Calculated properties

We ran DFT-PBEsol on orthorhombic NbSiB (space group Cmcm, no. 63) and found that its bulk elastic modulus is 234 GPa. When magnesite (MgCO3) (space group R-3c, no. 167) is calculated with DD-RSH-CAM, the calculated E_g^dir − E_g (DD-RSH-CAM) is 0.39 eV. We ran r2SCAN+U on orthorhombic CuMg5O6 (space group Pmma, no. 51) and found that its density is 4.16 g/cc and its energy relative to the most stable decomposition products is 16 meV atom⁻¹. We ran DFT-r2SCAN on trigonal Ba4Nb2O9 (space group P321, no. 150) and found that its bulk elastic modulus is 80 GPa. When an orthorhombic Li2Ba4SrGa2P4H2S2(100) slab (space group Imm2, no. 44) is calculated with DFT-r2SCAN, the surface formation energy is 1.08 J m⁻². We ran DFT-r2SCAN on trigonal YAlTeO6 (space group P-31c, no. 163) and found that its density is 5.28 g/cc, its energy relative to the most stable decomposition products is -11 meV atom⁻¹ and its cohesive energy of the solid is 5.60 eV per atom. When tetragonal Ta5CuGe2 (space group I4/mcm, no. 140) is calculated with DFT-r2SCAN, the bulk elastic modulus is 208 GPa. We ran r2SCAN+U on trigonal W7O18(PO4)2 (space group P321, no. 150) and found that its net magnetization is 0.00 μ_B/atom. When monoclinic Co5In11 (space group P2/m, no. 10) is calculated with DFT-r2SCAN, the volume is 19.9 Å³ per atom. We ran r2SCAN+rVV10 on WBSe3 (space group P-3m1) and found that its bulk elastic modulus is 51 GPa. Experimentally, SiS2 (I-42d) has a volume of 21.34 Å³/atom (diffraction). We ran DFT-HSE06 on tetragonal SiS2 (space group I-4, no. 82) and found that its volume is 27.9 Å³ per atom. When monoclinic AgGaSnSiP4 (space group Pc, no. 7) (temperature: 300, grain: 50) is calculated with DFT-r2SCAN, the r2SCAN BTE lattice thermal conductivity along c at 300 K is 12.27 W/(m·K) and the proportion of κ_lat remaining with grain-boundary scattering in 50 nm grains at 300 K (r²SCAN meta-GGA) is 19 %. When monoclinic Mg5ZrTa2N8 (space group Cm, no. 8) is calculated with DFT-r2SCAN, the volume is 13.3 Å³ per atom. We ran rev-vdW-DF2 on Ge2TeSe (space group R3m) and found that its volume is 25.4 Å³ per atom. Experiment gives FeV2O6 (phase not stated) a formation enthalpy of -1899 kJ/mol (298 K). We ran r2SCAN+U on monoclinic FeV2O6 (space group P2_1/c, no. 14) and found that its formation enthalpy is -2.18 eV per atom. When rhombohedral InAlF6 (space group R-3, no. 148) is calculated with DFT-r2SCAN, the calculated bandgap is 6.29 eV. We ran DFT-r2SCAN on orthorhombic Zn2Si5O12 (space group P2_12_12_1, no. 19) and found that its volume is 13.4 Å³ per atom. When trigonal Y5Mg4In17Sn4N30 (space group P3, no. 143) is calculated with DFT-r2SCAN, the formation enthalpy is -0.47 eV per atom. We ran DFT-r2SCAN on an orthorhombic PON(110) slab (space group Ima2, no. 46) and found that its ionization energy is 8.60 eV. We ran DFT-HSE06 on cubic Yb2OsH6 (space group Fm-3m, no. 225) and found that its calculated bandgap is 1.92 eV. We ran DFT-r2SCAN on orthorhombic ScW2B4 (space group Immm, no. 71) and found that its net magnetization is 0.00 μ_B/atom. We ran DFT-r2SCAN on an orthorhombic YB2C3(001) slab (space group Cmmm, no. 65) and found that its vacuum work function is 2.91 eV. When pyrochlore Gd2Ti2O7 is calculated with r2SCAN+U, the shear modulus G is 107 GPa and the modulus of elasticity in tension is 273 GPa. When the (201) surface of PbAs2Te4 (space group C2/m) is calculated with r2SCAN+rVV10, the surface formation energy is 0.26 J m⁻².